{"compound": "ZrSnSe2S2", "space_group": "No. 164", "method": "HSE06 hybrid DFT", "theoretical band-gap energy [eV]": 1.1}
{"compound": "V2O5", "space_group": "No. 150", "method": "r2SCAN+rVV10", "mean atomic volume [Å^3/atom]": 17, "measured": "V2O5 (Pmmn): volume 12.80 Å³/atom (292 K, diffraction)"}
{"compound": "SbO2F", "space_group": "C2/c", "method": "r2SCAN+D4", "mean atomic volume [Å^3/atom]": 12}
{"compound": "CsSi4(SeH)3Se7", "space_group": "No. 1", "method": "r2SCAN meta-GGA", "ε_elec from r2SCAN": 4.15}
{"compound": "Na3BO3", "space_group": "No. 14", "method": "DFT (PBEsol)", "calculated density [g cm⁻³]": 2.53}
{"compound": "Li2NiN", "space_group": "No. 191", "method": "r2SCAN+rVV10", "remark": "the magnetic order is undecided", "maximum magnetic moment on an individual atom [μ_B]": 0.07, "magnetic polarization J [T]": 0.02, "magnitude of the spin polarization at the Fermi level [%]": 4, "energy change from FM to the most stable non-FM ordering [meV per magnetic atom]": 0.0}
{"compound": "NaSnTa2S4", "space_group": "No. 166", "system": "wavelength: 633, thickness: 10", "method": "r2SCAN, for the best-conducting or the mean polarisation", "energy ħω_pl of the lowest plasma resonance (highest-conductivity or mean polarisation) [eV]": 20.09}
{"compound": "NbW2HSe6", "space_group": "No. 8", "method": "evGW0", "theoretical band-gap energy [eV]": 1.1}
{"compound": "CsSrBiO3", "space_group": "No. 164", "system": "temperature: 300", "method": "Boltzmann equation in PET-MAD, on a structure that the potential relaxed and DFT didn't", "off-diagonal share of the lattice thermal conductivity at 300 K in an MLIP-based BTE calculation [%]": 10, "relative weight of the four-phonon channel in the scattering of phonons that carry heat, from MLIP-based Boltzmann transport at 300 K [%]": 8, "mean free path above which phonons carry half of the heat at 300 K (Boltzmann transport, machine-learned potential) [nm]": 25.5}
{"compound": "Cs3AuCN2", "space_group": "No. 47", "method": "r2SCAN+rVV10, averaged at 300 K", "average effective mass of holes [m0]": 7.68}
{"compound": "SrCuSi", "space_group": "P63/mmc", "method": "r2SCAN meta-GGA", "resistivity ρ at 300 K [uOhm cm]": 22}
{"compound": "CaLa5Sn2", "space_group": "No. 139", "method": "linear response in PBEsol", "λe-ph": 0.79}
{"compound": "KZn4As3", "space_group": "No. 166", "method": "r2SCAN+rVV10", "magnetization M [μB/atom]": 0.0}
{"compound": "SbOBr", "space_group": "No. 12", "method": "r2SCAN+D4", "mean atomic volume [Å^3/atom]": 24}
{"compound": "NaSrCoH6", "space_group": "No. 216", "method": "r2SCAN meta-GGA", "hydrostatic piezoelectric coefficient dh [pC/N]": 0.0, "max. piezoelectric shear coefficient d_shear [pC/N]": 7.7, "highest piezoelectric coupling k² for thickness-shear vibration [%]": 2.2}
{"compound": "Bi2Si2Se3I2", "space_group": "No. 164", "method": "r2SCAN+D4", "calculated density [g cm⁻³]": 5.82, "E_compound − E_competing phases [meV per atom]": 113}
{"compound": "α-ZrNBr", "method": "r2SCAN meta-GGA", "ε_elec from r2SCAN": 5.18}
{"compound": "PdSiSe3", "space_group": "No. 12", "method": "rev-vdW-DF2", "calculated density [g cm⁻³]": 5.15, "E_compound − E_competing phases [meV per atom]": 25}
{"compound": "BaPbBr2F2", "space_group": "No. 99", "method": "r2SCAN+rVV10", "mean atomic volume [Å^3/atom]": 23}
{"compound": "NaTcO4", "space_group": "I-42m", "method": "r2SCAN meta-GGA", "ion-clamped dielectric constant": 2.92, "min. optical phonon freq. [cm^-1]": 137, "max. Gamma-point phonon frequency (incl. LO/TO splitting) [cm^-1]": 967, "in-phase vibration frequency of Na and its periodic replicas [cm^-1]": 149}
{"compound": "Cd2(SO4)S", "space_group": "I-42d", "method": "r2SCAN meta-GGA", "magnetization M [μB/atom]": 0.0}
{"compound": "CsClF4", "space_group": "No. 12", "method": "HSE06 hybrid DFT", "magnetization M [μB/atom]": 0.0}
{"compound": "LuCuSeS", "space_group": "No. 11", "system": "without spin polarization", "method": "r2SCAN+D4", "calculated density [g cm⁻³]": 6.99}
{"compound": "ZnB2O4", "space_group": "No. 5", "system": "wavelength: 532", "method": "crystal optics for second-harmonic generation (r2SCAN+D4's bands, shifted to HSE06's gap)", "walk-off angle along the optimal phase-matching direction at 532 nm [deg]": 3.4, "optical birefringence at 532 nm": 0.106, "shortest phase-matched second-harmonic wavelength [nm]": 211}